| Compound | Symmetry | Case | measured | Theory | Result |
|---|---|---|---|---|---|
| CdI2-type iron(II) bromide | P3̄m1 | uniaxial [112̄0] strain of -2% | unstrained FeBr2 (P-3m1): ordered moment = 3.9 μB (for Fe) | rev-vdW-DF2 | density of electronic states g(E) within roughly 0.2 eV on either side of the Fermi level 0.913 states/eV per atom; average Fermi velocity 1.267 10⁵ m/s; spin polarization P close to the Fermi level -100 %; maximum atom-resolved spin moment 3.447 μ_B; strain energy Es 1.853 meV atom⁻¹; tension-positive uniaxial stress -1.231 GPa |
| C1 Cr1 Ta1 W1 | P3̄m1 | - | - | DFT-r2SCAN | density of electronic states g(E) within roughly 0.2 eV on either side of the Fermi level 0.722 states/eV per atom |
| Co1 Ni3 Si4 | Pm | (010) biaxial strain, ε = +1.5% | - | DFT-PBEsol | density of electronic states g(E) within roughly 0.2 eV on either side of the Fermi level 0.273 states/eV per atom; strain energy Es 1.219 meV atom⁻¹; average of the two in-plane principal stresses (tension taken as positive) 1.186 GPa |
| Al1 Cr2 Nb1 Se6 | R3 | - | - | DFT-PBE | density of electronic states g(E) within roughly 0.2 eV on either side of the Fermi level 0.297 states/eV per atom; spin polarization P close to the Fermi level -68.07 %; maximum atom-resolved spin moment 2.724 μ_B |